When Cu2Ag3Co in No. 99 (pressurized to 1.5 GPa) is calculated with GGA-PBE, the volume per atom is 15 Å³ per atom.
When Hg6Cd2S7Se in No. 8 is calculated with PBEsol+D3(BJ), the volume per atom is 25 Å³ per atom.
We ran PBE+U on NbCoNaO4 in No. 95 and found that its a-axis length is 6.378 Å and its cell length c is 8.639 Å.
We ran DFT-LDA on CdCl2 in No. 166 and found that its volume per atom is 23 Å³ per atom. Experiment gives it a volume of 24.94 Å³/atom (diffraction).
When ZnCaMgO3 in No. 156 is calculated with GGA-PBEsol, the volume per atom is 14 Å³ per atom.
We ran GGA-PBE on rutile FeF2 in P42/mnm (+1% uniaxial strain along [001]) and found that its average lateral strain is -0.396 %.
We ran PET-MAD-S 1.6+D3(BJ) (machine-learned potential) on Al5P2As3 in No. 44 and found that its Voigt–Reuss–Hill shear modulus is 43.25 GPa, its Young's modulus E in the Hill approximation is 108.6 GPa, its Poisson's ratio (Voigt–Reuss–Hill average) is 0.255, its empirical Vickers hardness estimate is 6.531 GPa, its polycrystalline longitudinal sound velocity is 6.375 km s⁻¹ and its transverse acoustic velocity v_T in polycrystalline form is 3.655 km s⁻¹.
We ran HSE06@PBE on AlGa3O6 in No. 8 (uniaxially strained by -2% along [001]) and found that its computed lowest direct bandgap is 4.521 eV. As measured, Al0.5Ga1.5O3 (alloy, monoclinic beta, C2/m) has a band gap of 5.15 eV (film, XPS energy loss onset).
When Sn3Si5 in R3m (+2.4% biaxial strain in the (0001) plane, other dimensions held) is calculated with DFT-LDA, the average nearest-neighbor distance is 2.461 Å, the shortest Si–X distance (X in the first shell) is 2.345 Å and the longest Si bond length in the first coordination shell is 2.606 Å.
When RbKAl2F8 in Cmmm is calculated with GGA-PBEsol, the formation energy is -3.3 eV atom⁻¹.
When AlLaO3 in No. 140 is calculated with GGA-PBEsol, the relative energy vs. the Cmcm polymorph is -82.00 meV/atom.
We ran GFN1-xTB (tight binding) on Sn4Ge3Si5 in No. 8 (under biaxial strain of +3% in the (100) plane, other dimensions fixed) and found that its strain energy E_s is 20.92 meV/atom and its ⟨σ_∥⟩ (tension positive) is 3.815 GPa.